Q: What does LDA give for Pb<sub>4</sub>SeTe<sub>3</sub> (space group P4/mmm)?
A: The atomic volume is 31.1 A^3/atom.

Task: estimate the HSE12s result for LaSi<sub>3</sub> (space group Pmmn).
Answer: atomic volume 19.6 A^3/atom

Q: What does r²SCAN+rVV10+SOC give for β-tungsten(VI) oxide (space group Pbcn) (at a pressure of 6 GPa)?
A: The atomic volume is 12.2 A^3/atom.
In the lab, WO3 (P21/c) at ambient pressure shows a volume of 13.24 Å³/atom (diffraction).

Task: estimate the PET-OMat-S (machine-learned potential) result for SrLi<sub>2</sub>I<sub>4</sub> (space group C2/m).
Answer: atomic volume 40.7 A^3/atom